Relaxed structures from a DFT study of Si on Zn's site in ZnS (F-43m)

They can include metastable forms and reference structures, such as a clean host or a free molecule. Learned potentials proposed many of the starting structures, and made any amorphous part.

A periodic cell (S27SiZn26, charge +1, atomic moments summing to 0.6 μB), relaxed in r2SCAN with forces of up to 0.12 eV/Å left:
54
Lattice="-8.0852 0 8.0852 0 8.0852 8.0852 -8.0852 8.0852 0" pbc="T T T"
Zn -2.689 2.686 0.06
Si -8.025 7.943 0.087
Zn -0.06 2.725 2.718
Zn -5.415 2.754 2.673
Zn -8.099 5.387 2.72
Zn -5.376 8.062 2.709
Zn -2.785 0.063 2.766
S -4.049 4.068 4.03
S -6.765 6.753 4.041
S -9.454 9.45 4.061
Zn -5.341 0.047 5.313
Zn -8.019 2.687 5.395
Zn -2.703 2.745 5.393
Zn -10.771 5.384 5.399
Zn -5.401 5.413 5.37
Zn -2.688 8.02 5.395
Zn -8.1 8.106 5.4
Zn -5.386 10.765 5.397
S -6.746 4.065 6.74
S -9.438 6.739 6.732
S -12.123 9.445 6.723
S -6.75 9.441 6.742
S -9.432 12.168 6.74
S -4.066 6.738 6.75
Zn -5.37 2.738 8.024
Zn -8.092 5.427 8.085
Zn -2.741 5.386 8.078
Zn -10.774 8.105 8.071
Zn -5.416 8.101 8.087
Zn -8.099 10.798 8.075
S -9.431 4.059 9.428
S -6.733 6.733 9.438
S -12.135 6.753 9.402
S -14.887 9.402 9.377
S -9.429 9.438 9.421
S -4.078 9.449 9.44
S -12.136 12.101 9.444
S -6.763 12.169 9.408
S -9.53 14.866 9.504
Zn -10.8 5.418 10.765
Zn -5.397 5.389 10.775
Zn -8.087 8.097 10.757
Zn -10.768 10.769 10.78
S -9.418 6.733 12.107
S -12.102 9.408 12.145
S -6.734 9.444 12.097
S -14.807 12.088 12.111
S -12.125 14.787 12.13
S -9.425 12.085 12.16
Zn -8.08 5.373 13.425
S -14.747 14.83 14.713
S -12.089 12.078 14.824
S -9.295 9.278 14.966
Zn -13.448 13.463 16.143
